DFT results

Task: estimate the PET-OMat-S (machine-learned potential) result for a neutral aluminum vacancy (site 1 of 6) in triclinic Al3PAsSb in P1 (48-atom cell, from the pure elements).
Answer: formation energy E_f 3.48 eV

Q: What does SevenNet-l3i5 (machine-learned potential) give for trigonal Y2HfN3 in P-3m1?
A: The volume is 13.5 Å³ per atom.

Task: estimate the r²SCAN result for substitutional bromine on the iron site (site 1 of 2) in beta-FeSi2 (6.25% Br).
Answer: a 10.09 angstrom, length of lattice vector b 7.754 angstrom, lattice constant c 7.823 angstrom, average distance from the impurity site to the 8 nearest atoms 2.594 angstrom and ΔV_atom/V_atom 4.333 %

Task: estimate the GGA-PBEsol result for orthorhombic BaSr2RhO5 in Immm (remark: doubtful).
Answer: bulk modulus B 120 GPa

Q: What does HSE give for orthorhombic HfV3O8 in Pmmm?
A: The density of electronic states g(E) within roughly 0.4 eV on either side of the Fermi level is 0.000 states/eV per atom and the maximum local spin moment is 0.930 Bohr magnetons.

Task: estimate the r²SCAN result for the tetragonal ordered Sr0.5Ca2.5Mg2(110) surface in P4/mmm (5.6 Å film).
Answer: avg. NN distance r_NN 3.392 angstrom, separation of the film's two opposite outermost atomic planes 4.091 angstrom and minimum distance between any two atoms 3.272 angstrom

Task: estimate the r²SCAN+rVV10 result for substitutional cobalt on the silicon site in orthorhombic ordered Si0.5Ge0.25Sn0.25 in Fmm2 (1 in 16) (remark: doubtful).
Answer: energy of substitution 1.31 eV

Q: What does GGA-PBEsol give for the trigonal Y3PdAg2(11-20) surface in P-3m1 (7.5 Å film)?
A: The vacuum work function is 3.33 eV.

Task: estimate the r²SCAN result for a neutral zinc vacancy (site 3 of 3) in orthorhombic MgPd6Zn5 in Cmmm (36-atom cell, from the pure elements).
Answer: formation energy E_f 1.54 eV

Task: estimate the GGA-PBEsol result for orthorhombic MgHg2S3 in Cmc2_1.
Answer: formation energy -0.60 eV atom⁻¹

Q: What does r²SCAN0 give for B substituting for Se in beta-InSe in P63/mmc (1 in 16)?
A: The theoretical largest energy gap near the Fermi level is 0.732 eV, the theoretical HOMO-LUMO gap is 0.000 eV, the total spin magnetic moment of the cell is 1 Bohr magnetons and the maximum local spin moment is 0.257 Bohr magnetons.
Experimentally, InSe (P63/mmc) has a band gap of 1.34 eV (as the energy of the lowest free exciton, at 17 K, by optical absorption, on a single crystal).

Task: estimate the WC result for monoclinic ZnHgSSe in Cc (remark: doubtful: the gap is so narrow that the bands may be inverted).
Answer: electron effective mass 0.03 m_0